| Formula | Space group | System | Method | Remark | Volume [Å³/atom] | measured |
|---|---|---|---|---|---|---|
| AlGa3P2Sb2 | P3m1 | -1% uniaxial strain parallel to [11-20] | optPBE-vdW | - | 25.5 | - |
| Al5Hf | Cmmm | +2% uniaxial strain parallel to [001] | r2SCAN | - | 16.8 | - |
| GeC7 | P-43m | - | PBEsol | - | 7.1 | - |
| NbTiMo4 | Cmmm | - | BEEF-vdW | - | 16.2 | - |
| Zn4Se3Te | Cm | - | r2SCAN | - | 24.2 | - |
| hexagonal BaBr2 | - | - | r2SCAN | - | 34.3 | BaBr2 (Pnma): volume 33.90 Å³/atom (diffraction) |
| β-cristobalite SiO2 | I-42d | - | HSE06 | - | 15.4 | SiO2 (P3221): volume 12.55 Å³/atom (diffraction) |
| Ta5Ti | P2/m | - | r2SCAN | - | 17.9 | - |
| Sn2Si3Ge3 | Cm | - | PBEsol | - | 24.2 | - |
| PSF3 | Pmn21 | - | rVV10 | doubtful: two programs disagree under rVV10 | 18.3 | - |
| VSi2 | Fddd | -1.5% (100) biaxial strain | vdW-DF2 | - | 13.2 | unstrained VSi2 (P6422): volume 12.82 Å³/atom (diffraction) |
| Hg2Cd2SeTe3 | P3m1 | - | PET-OMat-S (machine-learned potential) | - | 35.1 | - |
| La2SrSe2F4 | I4/mmm | - | PET-OMAD-S (machine-learned potential) | - | 19.0 | - |
| Sn3SeTe2 | P3m1 | - | LDA | - | 28.8 | - |
| TaCu2 | Immm | - | r2SCAN+SOC | - | 13.7 | - |
| Al3In2AsSb4 | R3m | - | HSE06 | - | 30.2 | - |
| NaYSe2 | P-3m1 | - | PBEsol | - | 25.4 | - |
| Bi2ScS4Br | C2/m | - | PBEsol | doubtful: it relaxed to a cell whose proportions differ from the given one's by over 8% | 23.0 | - |
| tetragonal GeS2 | I-42d | - | r2SCAN+D3(BJ) | - | 23.2 | volume 22.88 Å³/atom (diffraction) |
| ZnCd3S4 | Pmm2 | - | MACE-MPA-0 (machine-learned potential) | - | 24.6 | - |
| Nb2TiCN2 | I4/mmm | - | r2SCAN-L | - | 10.7 | - |
| NbGaO4 | I-4 | - | PET-OMAD-S (machine-learned potential) | - | 25.0 | NbGaO4 (C2): volume 12.59 Å³/atom (diffraction) |
| Sn2Co2Ni | P-6m2 | - | HSE12 | not the ground state; doubtful | 16.6 | - |
| AlNiRuNb | I-4m2 | at 8 GPa | PET-OMat-S (machine-learned potential) | - | 13.8 | - |